First-principles data

rVV10 predicts that delta-niobium nitride has a cell volume per atom of 11.1 Å³/atom. Experimentally, it has a volume of 10.47 Å³/atom (diffraction).
DFT (PBE) gives Fe3Ag2Co3Ga2 in P4mm (on the lattice of Fe3Rh2Co3Ga2) a total magnetic moment per atom of 1.24 Bohr magnetons per atom.
r2SCAN meta-GGA predicts that Sn2Si3GeN8 in Pm (remark: doubtful) has a ΔEf of -0.46 eV per atom.
PET-MAD-S 1.6 (machine-learned potential) gives Al2PAs in F-43m a cell volume per atom of 21.7 Å³/atom.
PBE+D3(BJ) gives PdS2 in Pbca (-1% biaxial strain in the (001) plane) a calculated band gap of 0.00 eV. Experiment gives unstrained PdS2 (Pbca) a band gap of 0.7 eV.
PBEsol0 gives zinc-blende aluminum phosphide ((110) in-plane biaxial strain of +2.4%) a calculated band gap of 2.75 eV. Experimentally, unstrained AlP (F-43m) has a band gap of 2.45 eV (300 K).
DFT (PBE) predicts that WSnLi2O6 in P4/m has an effective mass of electrons of 0.37 mₑ.
DFT (PBEsol) predicts that CoMnSrAs2 in I-4m2 ((001) plane strained biaxially by +1.6%, remaining dimensions unchanged) (remark: doubtful) has an avg. NN distance rNN of 2.526 angstrom, a shortest As–neighbor distance in the first coordination shell of 2.339 angstrom and a largest As–ligand distance in the first coordination shell of 2.339 angstrom.
PBE+D3(BJ) gives lithium indium oxide in R-3m (+1.5% [0001] uniaxial strain, lateral dimensions fixed) a strain energy of 1.083 meV atom⁻¹ and a uniaxial stress (tension positive) of 2.069 GPa.
DFT-LDA gives GaCuSeTe in I212121 a largest Se–ligand distance in the first coordination shell of 2.449 angstrom.
DFT (PBE) predicts that orthorhombic nickel germanide ((001) in-plane biaxial strain of +0.75%) has an electronic DOS in a window of about ±0.2 eV centered on the Fermi energy of 0.317 states/eV per atom, a strain energy of 1.004 meV atom⁻¹ and an average in-plane stress (σxx + σyy)/2 (tensile > 0) of 1.583 GPa.
DFT-LDA gives MgZn4O5 in I-4m2 (-4.5% biaxial strain in the (100) plane, other dimensions held) a hole effective mass (harmonic mean over directions) of 0.643 mₑ.
DFT (PBE) predicts that VTi2HfO8 in Pmmm (+5.4% shear, axes [010] and [001]) has a maximum spin magnetic moment on a single atom of 0.829 Bohr magnetons, a strain energy of 4.478 meV atom⁻¹ and a tangential stress of 2.430 GPa.
DFT (PBEsol) gives rhenium in P63/mmc an electronic DOS in a window of about ±0.2 eV centered on the Fermi energy of 0.704 states/eV per atom and an average vF of 5.417 10⁵ m/s.
DFT (PBEsol) gives FeNiB in Fmmm (-1.5% biaxial strain in the (100) plane, other dimensions held) an avg. NN distance rNN of 2.092 angstrom, a shortest Ni–neighbor distance in the first coordination shell of 2.086 angstrom and a largest Ni–ligand distance in the first coordination shell of 2.086 angstrom.
SevenNet-l3i5+D3(BJ) (machine-learned potential) gives ZrSe2 in P-3m1 a Hill-averaged shear modulus GH of 20.62 GPa, an isotropic Young's modulus in the Voigt–Reuss–Hill (VRH) scheme of 52.27 GPa, an elastic stiffness constant C11 of 95.45 GPa, an elastic stiffness constant C12 of 29.23 GPa, an elastic stiffness constant C13 of 16.99 GPa and an elastic stiffness constant C33 of 45.93 GPa.
DFT (PBEsol) gives CuGaS2 in P4/mmm (+3% uniaxial strain along [001], other dimensions held) a min. optical phonon freq. at Γ (imag. as negative) of 45.16 cm-1.
DFT (PBE) predicts that beta-tin in I41/amd ((001) in-plane biaxial strain of +3%) has a cell volume per atom of 29.6 Å³/atom. Experimentally, unstrained Sn (I41/amd) has a volume of 27.06 Å³/atom (298 K, diffraction).
DFT (PBEsol) gives a sheet of HfSnSe2Te2 (remark: doubtful) a work function Φ of 5.33 eV.
DFT (PBE) gives lithium thioindate in Pna21 (+2.25% shear, axes [100] and [010]) a calculated minimum direct energy gap of 2.174 eV. In experiments on unstrained LiInS2 (orthorhombic wurtzite-type (beta-NaFeO2 type), Pna21), the band gap is 3.72 eV (single crystal, 80 K, optical absorption edge).
HSE06 hybrid DFT gives a 2D sheet of GeSc2Te4 (uniaxial ε = +2.4% along the shortest lattice translation) an electron affinity χ of 4.23 eV.
PW91 gives Sn3MoS8 in R-3m ((0001) in-plane biaxial strain of -1.2%) an electronic DOS in a window of about ±0.4 eV centered on the Fermi energy of 0.479 states/eV per atom.
DFT (PBE) gives vacancy-ordered double perovskite rubidium hexachlorostannate a unit-cell parameter a of 10.42 angstrom, a density ρ of 2.947 g/cm3 and an avg. NN distance rNN of 2.742 angstrom. Measurements on Rb2SnCl6 (Fm-3m) find a = 10.14 Å (powder X-ray diffraction).
MACE-MPA-0+D3(BJ) (machine-learned potential) predicts that SrAl2HfO6 in R32 (remark: without LO-TO splitting) has a highest optical phonon frequency at Γ of 799 cm-1.